Calculated properties

DFT (r2SCAN) run on AgBi2Lu in P4/nmm, tetragonal finished: calculated band gap = 0.00 eV
DD-r²SCANH with spin-orbit coupling run on P2SeZn4 in I-4m2, tetragonal finished: calculated band gap = 1.20 eV
DFT (r2SCAN) run on EuNbO3 in Pm-3m, cubic (remark: the magnetic order is undecided) finished: site magnetic moment (max.) = 6.84 μ_B, magnetisation μ_0M = 1.23 T, magnitude of the spin polarisation of the Fermi-level density of states = 11 %, E(lowest non-FM order) − E(FM) = 2 meV per magnetic atom
r²SCAN+rVV10 run on O3Rb2Sn2 in R-3m, rhombohedral finished: m_h* along the heaviest direction = 0.35 m_0, vertical energy spacing from the valence band edge to the next band below = 2.30 eV, minimum energy separation to the next conduction band for states near the CBM = 0.00 eV, minimum splitting between the top two valence bands near the VBM = 2.20 eV
hybrid DFT (HSE06) run on MoO4Pb in Cmcm, orthorhombic finished: calculated direct gap E_g^dir = 4.39 eV
r²SCAN, with a core hole run on LiPt2Zr in P63/mmc, hexagonal, element: Zr finished: average Zr 3d5/2 binding energy (core-hole method) = 179.62 eV, range of Zr 3d5/2 core-level binding energies across sites = 0.00 eV
DFT (r2SCAN) run on half-Heusler LiMgSb finished: calculated direct gap E_g^dir = 2.42 eV
DFT (r2SCAN) run on M-type LuO4Ta in C2/c, monoclinic finished: net magnetization = 0.00 μB per atom
DFT (r2SCAN) run on ScGaO3 in R3m, temperature: 300 finished: r2SCAN Boltzmann-transport lattice thermal conductivity κ_l along the best-conducting direction at room temperature = 15.26 W/mK, Tr(κ_L)/3 of the isotopically pure material at room temperature (BTE, r2SCAN functional) = 13.92 W/mK, 4-phonon to total scattering rate ratio for heat-carrying modes (phonon BTE, r2SCAN, 300 K) = 7 %, mean free path above which phonons carry half of the heat at room temperature (Boltzmann transport, r²SCAN) = 49.8 nm
r²SCAN+rVV10 run on HfPd2Te2 in I-42d, tetragonal finished: mean atomic volume = 24.4 Å³/atom
r²SCAN+rVV10 run on Na2Zn2AsP in P-6m2 finished: enthalpy of formation = -0.52 eV atom⁻¹
r²SCAN+D4 run on PtUO4 in C2/m finished: calculated direct gap E_g^dir = 0.93 eV
DFT (r2SCAN) run on BaO8Tl4V2 in Cmc21, orthorhombic finished: mass per unit volume = 6.63 g/cm3, energy above the convex hull of competing phases = 23 meV atom⁻¹, cohesion energy = 4.91 eV atom⁻¹
r²SCAN+rVV10 run on I2O4SSn in P4/nmm, tetragonal finished: mean atomic volume = 25.6 Å³/atom
hybrid DFT (HSE06) run on ILaO in P4/nmm, tetragonal finished: calculated band gap = 4.70 eV; vs measured: optical gap = 4.82 eV (powder, diffuse reflectance edge)
hybrid DFT (HSE06) run on F2La4O5 in R-3m, rhombohedral finished: calculated direct gap E_g^dir = 5.60 eV